DFT results

Calculations on LaIrZnGe2 (P4/nmm, #129) with r2SCAN meta-GGA yield a crystal density of 9.23 g/cc, an E_compound − E_competing phases of -15 meV/atom, a cohesive energy of the solid of 4.81 eV per atom and a D(EF) of 0.40 per eV per atom. With r2SCAN meta-GGA, we obtain for Na3Mg2Al2F13 (Cm, #8) a volume per atom of 13 A^3/atom. Calculations on Ca2SnS4 (Cmmm, #65) with r2SCAN meta-GGA yield a volume per atom of 25 A^3/atom. Calculations on dilute Sb in Ag (370 °C, −1.5 GPa) with PBEsol energies in the five-frequency model (remark: positive pressure is hydrostatic tension) yield a Q (impurity diffusion) of 1.71 eV. Calculations on LiBiO2 (P-3m1, #164) with r²SCAN+rVV10 yield a volume per atom of 14 A^3/atom. Experimentally, LiBiO2 (Ibam) has a volume of 14.51 Å³/atom (diffraction). With DFT (PBEsol), we obtain for Ca4P6N12Te (I-43m) a calculated Eg (direct) of 4.10 eV. Calculations on CuBr, doped with 10^15.1 cm⁻³ Li and 10^15 cm⁻³ Cd, grown at 350 °C with anion share 0.75 with VASP (PBEsol with hybrid band edges) (remark: a lower limit) yield a log₁₀ solid solubility (cm⁻³) of 21.50. Calculations on Cs5Mo4O13(OH)3 (P1, #1) with r2SCAN meta-GGA yield a volume per atom of 21 A^3/atom. With r2SCAN meta-GGA, we obtain for the (0001) surface of hexagonal YbCu5 (P6/mmm) a surface formation energy of 1.5 J m-2. Calculations on PaTe (Pm-3m, #221) with r²SCAN+rVV10 yield a volume per atom of 27 A^3/atom. With r²SCAN+rVV10, we obtain for rock-salt LaP (Fm-3m, #225) a crystal density of 5.09 g/cc, a cohesive energy of the solid of 5.71 eV per atom and a D(EF) of 0.02 per eV per atom. When it is measured, the density is 5.18 g/cm³ (cubic) and the cohesive energy is 1050 kJ/mol (heats of formation). With r2SCAN meta-GGA, we obtain for CaW2Al4(211) surface (I4/mmm, #139) a surface formation energy of 1.9 J m-2. Calculations on NdTe2Se (Cmcm) with optB86b-vdW (remark: 4f moments left out) yield a magnetization M of 0.0 μ_B/atom. Calculations on ZnTe, doped with 10^18.85 cm⁻³ P, grown at 1000 °C with anion share 1 with our DFT code (r²SCAN) yield a log₁₀ of the hole density in cm⁻³ of 19.52, an EA − EV of 0.0447 eV, a log₁₀ of the charge carried by compensating defects in e per cm³ of 14.81 and a supersaturation in energy terms of -0.142 eV. With r2SCAN meta-GGA, we obtain for BaPtTl(001) surface (P4/nmm, #129) an E_vac − EF of 1.7 eV. With r2SCAN meta-GGA, we obtain for AcRuSi3(100) surface (I4mm, #107) an E_vac − EF of 3.8 eV.